Calculated properties

ScLuO2Br2 in P4mm, selenium-on-bromine substitution (8-fold site), 1 in 8
functional: PBE
remark: doubtful: it includes the strain energy of another functional's geometry
ΔE_sub: 2.5 eV

SnZrS2Se2 in Pm, isolated sheet, 1 layer
functional: PBE+D3(BJ)
heat of formation: -0.8 eV atom⁻¹

Fe3Co in P4/mmm, Mn substituting for Co, 25% Mn
functional: PBEsol
density of electronic states g(E) within roughly 0.4 eV on either side of the Fermi level: 0.904 states/eV per atom
spin polarization ratio near the Fermi energy: 18.39 %
net spin magnetisation per cell: 34.21 μ_B
highest spin moment of any atom: 2.364 μ_B

AuCu3Sn4 in P-3m1, Ge substituting for Sn (next to 3 Au and 3 Cu), 25% Ge
functional: r2SCAN
density of electronic states g(E) within roughly 0.4 eV on either side of the Fermi level: 0.319 states/eV per atom

ZnHg2TeS2 in Imm2
functional: PBE
volume: 27 Å3/atom

AlB3P2As2 in R3m, neutral antisite aluminum on the arsenic sublattice (3-fold site), 32-atom cell
functional: LDA
average displacement of first-nearest-neighbor atoms away from the defect site: 0.071 angstrom
maximum atomic displacement in the host lattice: 0.072 angstrom

(11-20) Tl3Br2I surface in P-6m2, 9.1 Å film
functional: WC
calculated minimum direct band gap: 2.291 eV

(110) NbTiSi4 surface in F222, 4.1 Å film
functional: r2SCAN
work function φ: 4.1 eV

(111) L12 PtCu3 surface, 4.2 Å film
functional: PBE
remark: doubtful
density of electronic states g(E) within roughly 0.2 eV on either side of the Fermi level: 0.457 states/eV per atom

(100) Si2CGe surface in Pmn21, 10.0 Å film
functional: r2SCAN
remark: doubtful: it includes the strain energy of another functional's geometry
specific surface energy: 0.6 J m-2

MgO, film with its surfaces parallel to the (001) planes, about 8 Å thick, with Zn for the outermost Mg
functional: PBEsol
nearest-neighbor distance averaged over all atoms: 2.105 angstrom
geometric thickness (center to center of the outermost atoms): 6.412 angstrom
nearest-neighbor distance between a substituted site and the rest of the film: 2.105 angstrom

Cd2SeTe in P3m1, (11-20) surface, 11.1 Å film
functional: HSE06@PBE
calculated minimum direct band gap: 1.973 eV

Ti2C in Fd-3m, boron-on-carbon substitution, 12.5% B
functional: PBE
density of electronic states g(E) within roughly 0.4 eV on either side of the Fermi level: 0.585 states/eV per atom

ordered GaAs0.5Sb0.5 in Pmm2, tin-on-arsenic substitution (site 1 of 2), 1 in 6
functional: PBE
unit cell dimension a: 4.256 angstrom
lattice constant b: 12.88 angstrom
cell parameter along the c axis: 6.001 angstrom
average distance from the dopant site to its 4 nearest neighbors: 2.639 angstrom
change in average atomic volume: 1.919 %

NbTa2N3 in P-62c
functional: PBEsol
remark: doubtful: it includes the strain energy of another functional's geometry
heat of formation: -1.3 eV atom⁻¹

TaNb2P3 in Cc
functional: PET-OMAD-S (machine-learned potential)
remark: without LO-TO splitting
highest phonon wavenumber at q = 0 (without LO–TO splitting): 395 cm^-1

(11-20) ErLaO3 surface in P3m1, 3.8 Å film
functional: PBE
specific surface energy: 0.8 J m-2

CuPt-ordered GaAlAs2 in R3m
functional: HSE06@PBE
calculated widest band gap in the vicinity of the Fermi level: 1.606 eV
calculated energy gap between occupied and unoccupied states: 1.606 eV

MnFePtCo in P4mm, (110) surface, 8.2 Å film
functional: r2SCAN
remark: doubtful: it includes the strain energy of another functional's geometry
specific surface energy: 2.1 J m-2

Sn5Na in P-421m, aluminum-on-tin substitution (9-fold site), 1 in 20
functional: PBEsol
density of electronic states g(E) within roughly 0.4 eV on either side of the Fermi level: 0.217 states/eV per atom

C2AsPTe, isolated sheet
functional: PBEsol
work function φ: 4.8 eV

Al2GaInO6 in Cm
functional: LAK
effective mass of electrons: 0.32 m_0

(100) Al4BSb5 surface in Imm2, 8.4 Å film
functional: PBEsol
electron affinity (EA): 4.4 eV

marcasite RuP2, cobalt-on-ruthenium substitution, 25% Co
functional: PBE
net spin magnetisation per cell: 0.960 μ_B
highest spin moment of any atom: 0.575 μ_B

fcc Cd
functional: revPBE+D3(BJ)
volume: 21 Å3/atom
observed: Cd (P63/mmc): volume 21.59 Å³/atom (diffraction)

LaY2ScO6 in R3, neutral Sc-on-Y antisite (site 2 of 2), 40-atom cell, from the pure elements
functional: PBE
E_f: 0.0 eV

ordered MoS1.5Se0.5 in P21/m, isolated sheet, 3 layers
functional: LDA
remark: doubtful
effective mass of electrons: 0.62 m_0

Al10CoMo in R-3, platinum-on-cobalt substitution, 1 in 4
functional: LDA
ΔE_sub: -0.7 eV

(110) ZB InP surface, 8.4 Å film
functional: revPBE
calculated minimum direct band gap: 1.301 eV
observed: bulk InP (F-43m): band gap 1.35 eV (300 K)

TaSe2 in P63/mmc, neutral oxygen in an interstitial position, 24-atom cell, Se-rich
functional: SCAN
remark: doubtful: it includes the strain energy of another functional's geometry
E_f: -1.5 eV

(11-20) wurtzite MgTe surface, 6.9 Å film
functional: PET-OMAD-S+D3(BJ) (machine-learned potential)
specific surface energy: 0.5 J m-2

BN, silicon-on-boron substitution in a sheet, under +1.6% of biaxial strain in its plane, 1 in 16
functional: LDA
remark: doubtful: it includes the strain energy of another functional's geometry
ΔE_sub: 2.9 eV